Calculated properties

We ran diffusion Monte Carlo on cohesion (with LDA's fixed nodes, against r2SCAN+rVV10) on anti-Ruddlesden–Popper Ca<sub>4</sub>As<sub>2</sub>O and found that its DMC correction to the cohesive energy is -0.34 eV per atom.
When Re<sub>2</sub>SiN<sub>3</sub> (P-3m1, no. 164) is calculated with DFT (r2SCAN), the mean atomic volume is 11 Å^3/atom.
We ran GW (G₀W₀@r2SCAN) on tetragonal LiBO<sub>2</sub> (start: r²SCAN) and found that its calculated band gap is 10.8 eV. Experiment gives LiBO2 (P21/c) an optical gap of 7.56 eV (vacuum-UV transmission cutoff).
We ran r2SCAN+U on TlMnPO4 (No. 173) and found that its mean atomic volume is 16 Å^3/atom.
When KLi<sub>3</sub>PbO<sub>4</sub> (P-1, no. 2) is calculated with DFT-PBE, the formation enthalpy is -1.5 eV per atom.
When U<sub>4</sub>RhGa<sub>12</sub> (Im-3m, no. 229) is calculated with DFT (r2SCAN), the net spin moment is 0.0 μB per atom.
We ran DFT (r2SCAN) on KAu3Ga2 (P6/mmm) and found that its net spin moment is 0.0 μB per atom.
We ran DFT (r2SCAN) on TiVO4 (Cmmm) and found that its theoretical density is 4.46 g/cm³, its energy relative to the most stable decomposition products is 36 meV per atom, its cohesive energy of the solid is 6.39 eV per atom and its electronic DOS g(E<sub>F</sub>) is 0.08 per eV per atom.